First-principles data

## Na2CrGe8Te11 (P1, no. 1), (1-13)-oriented surface
DFT-r2SCAN results
specific surface energy: 0.22 J m-2

## NiCu7Al6 (R-3m, no. 166)
DFT-r2SCAN results
cell volume per atom: 12.5 A^3/atom

## ThNH (R-3m, no. 166)
DFT-r2SCAN results
bulk modulus: 114 GPa

## CsCuHfSe3 (P21/m, no. 11), (100)-oriented surface, slab: large
the study of adsorption in HSE06+D4 (starting from r2SCAN+rVV10's structures) results
energy of adsorption of CO from the D4-corrected HSE06 hybrid functional: -0.18 eV

## Nb4MoO13 (Pmm2, no. 25), point defect He(i)
DFT-r2SCAN results
binding energy Eb of one inserted He atom: 0.69 eV
relaxation volume of one He interstitial: 3.1 Å³
net cell magnetic moment change ΔM for one added He atom: 0.00 μ_B

## Y4Zr3N8 (P4132)
DFT-r2SCAN results
density: 5.74 g/cm³
decomposition energy (negative if stable): 46 meV per atom
cohesive energy of the solid: 6.66 eV atom⁻¹

## m-Ni4B3, (11-1)-oriented surface
the study of adsorption in HSE06 (starting from r2SCAN's structures) results
adsorption energy E_ads of O at the HSE06 level: -0.33 eV
adsorption energy E_ads of N at the HSE06 level: -0.70 eV
HSE06 adsorption energy difference ΔE_N* − ΔE_O*: -0.37 eV

## LiHf2S3 (Fddd, no. 70)
DFT-r2SCAN results
ΔHf: -1.58 eV atom⁻¹

## ScHf3N5 (P21/m, no. 11)
DFT-r2SCAN results
ΔHf: -1.89 eV atom⁻¹

## TlInW2O8 (P-3m1, no. 164)
DFT-HSE06 results
computed direct gap Eg^dir: 5.80 eV
computed band gap with SOC: 5.66 eV

## Ni3Sb5 (Cmc21), slab: large
DFT-r2SCAN results
r²SCAN ΔE_ads(H): 0.04 eV
r2SCAN Ead(CO): -1.03 eV
ΔE(H*) − ΔE(CO*) computed with r2SCAN: 1.07 eV

## NaCu2SbS4 (I-4, no. 82), (101)-oriented surface
r2SCAN+rVV10 results
remark: may be polar
specific surface energy: 0.50 J m-2

## NaCuZnSiS4 (I-4)
DFT-r2SCAN results
ΔHf: -0.83 eV atom⁻¹

## Hf2Zr2NbC4N (P63/mmc, no. 194), dilute Cu solute
DFT-r2SCAN results
solution energy of Cu: 2.61 eV
solution energy of Cu referenced to its chemical potential at saturation: 2.61 eV
Cu impurity relaxation volume Ω_rel: -0.8 Å³
heat of solution at saturation minus that from the element: 0.00 eV

## TbBeP (P63/mmc), (10-13) surface
DFT-r2SCAN results
work function: 3.51 eV

## RaNbO3 (P63/mmc, no. 194)
r2SCAN+rVV10 results
density: 7.64 g/cm³

## OsPt3Si2 (P-4m2, no. 115), (210)-oriented surface
DFT-r2SCAN results
specific surface energy: 2.11 J m-2

## In6Al29P36H3 (P3m1, no. 156)
DFT-r2SCAN results
net spin moment: 0.00 μB/atom

## TiMoGa6 (I41/amd, no. 141)
DFT-r2SCAN results
cell volume per atom: 15.1 A^3/atom

## KLa2Te3 (Immm, no. 71), (001)-oriented surface
r2SCAN+rVV10 results
specific surface energy: 0.42 J m-2

## IrO2 (P-3m1, no. 164)
DFT-r2SCAN results
cell volume per atom: 12.1 A^3/atom
observed: IrO2 (P42/mnm): volume = 10.68 Å³/atom (diffraction)

## Sc5Se4S (I4/m, no. 87)
DFT-r2SCAN results
computed bandgap: 0.00 eV

## Hg3ZnTeS3 (R3m, no. 160)
DFT-r2SCAN results
ΔHf: -0.34 eV atom⁻¹

## InAl3O6 (R3, no. 146)
DFT-r2SCAN results
elastic shear modulus: 124 GPa
Young's modulus: 314 GPa

## RuTa4Te4 (P4/mcc, no. 124)
DFT-r2SCAN results
remark: the magnetic order is undecided
maximum on-site magnetic moment: 0.17 μ_B
μ0M: 0.00 T
abs((N_↑ − N_↓)/(N_↑ + N_↓)) at EF: 0.00 %
magnetic energy difference ΔE = E_other − EFM (lowest-energy other order): -1 meV per magnetic atom

## (AsF5)15(PF5) (P-6m2)
DFT-HSE06 results
computed bandgap: 7.21 eV

## ThHfSi2O8 (I-4m2, no. 119)
DFT-r2SCAN results
net spin moment: 0.00 μB/atom

## Y4Bi4AuRhSn6O28 (P2, no. 3)
r2SCANh results
net spin moment: 0.00 μB/atom

## BiAuO2 (Immm, no. 71)
r2SCANh results
net spin moment: 0.00 μB/atom

## HgSc2HfS6 (C2/m, no. 12)
HSEsol results
ΔHf: -1.66 eV atom⁻¹

## Ge4TeSe3 (R3m, no. 160), (10-14)-oriented surface
DFT-r2SCAN results
specific surface energy: 0.17 J m-2

## ThTeS (Pnma, no. 62)
DFT-r2SCAN results
density: 8.14 g/cm³
decomposition energy (negative if stable): -86 meV per atom
cohesive energy of the solid: 5.67 eV atom⁻¹